First-principles data

crystal; space group; case; theory; remark; result; experiment
MgZnO₂; R3̄m; -; PBEsol; -; θD^el 631.1 K; -
rutile MgF₂; P4₂/mnm; -2% uniaxial strain along [001]; PBEsol; -; "cell parameter a 4.667 Å; c lattice constant 3.003 Å; crystallographic density Dx 3.164 g/cc; average nearest-neighbor distance ⟨dNN⟩ 1.988 Å; d_min(F–first shell) 1.988 Å; maximum first-shell bond length around fluorine 1.996 Å"; "unstrained MgF2 (sellaite, rutile type, P42/mnm): density 3.177 g/cm³ (291 K, X-ray diffraction); unstrained MgF2 (tetragonal, P42/mnm): a = 4.623, c = 3.052 Å (298 K)"
rhombohedral GeTe; -; -2% biaxial strain in the (0001) plane; r2SCAN; -; lowest zone-centre optic mode frequency (negative when imaginary) 123.6 cm-1; -
cubic LuH₂; -; -; r2SCAN; -; "density of states within about 0.2 eV of the Fermi energy 0.178 states/eV per atom; Fermi velocity averaged over the Fermi surface 7.779 10⁵ m/s"; -
BeZn₂S₃; P3m1; -; PET-OMat-S+D3(BJ) (machine-learned potential); -; "elastic stiffness c44 33.12 GPa; isotropic Poisson ratio (VRH) 0.295; polycrystalline longitudinal sound velocity 5.992 km s⁻¹; speed of sound (shear waves, polycrystal) 3.231 km s⁻¹; θD^el 412.9 K"; -
wurtzite AlN; P63mc; at 4.5 GPa; PBEsol; -; "mh* (harmonic average over directions) 0.662 m_0; G_VRH 119.5 GPa; modulus of elasticity (Hill average) 303.5 GPa; elastic stiffness c11 398.4 GPa; elastic stiffness c12 155.9 GPa"; AlN (P63mc) at ambient pressure: shear modulus 130.8 GPa, Young's modulus 310 GPa (ceramic, 99.8% purity), C11 410 GPa, C12 149 GPa
Mo₂Al₃; I4/mmm; -; PBEsol; without LO-TO splitting; maximum zone-center phonon frequency (no LO-TO splitting) 345 cm-1; -
HgZn2S3; P3m1; -; PBEsol; -; effective mass of electrons 0.10 m_0; -
AlVC2; R-3m; -; PBEsol; -; "crystallographic density Dx 4.676 g/cc; average nearest-neighbor distance ⟨dNN⟩ 2.073 Å; cell parameter a 2.931 Å; c lattice constant 14.60 Å; mean distance d_avg of the 6 nearest atoms from the V site 2.061 Å"; -
NaTaN₂; R3̄m; -; PBEsol; -; atomic volume 11.8 Å³/atom; -
marcasite-type RuAs2; Pnnm; -2.25% biaxial strain in the (100) plane; PET-OMat-S (machine-learned potential); -; "lattice thermal conductivity at room temperature, averaged over x, y and z 32.38 W/(m·K); mean κ_lat of the monoisotopic crystal at room temperature 34.34 W/(m·K)"; unstrained RuAs2 (Pnnm): thermal conductivity 16 W/(m K) (polycrystal, 295 K, laser flash)
LiMgPdSn; F4̄3m; -; PBEsol; without LO-TO splitting; maximum zone-center phonon frequency (no LO-TO splitting) 351 cm-1; -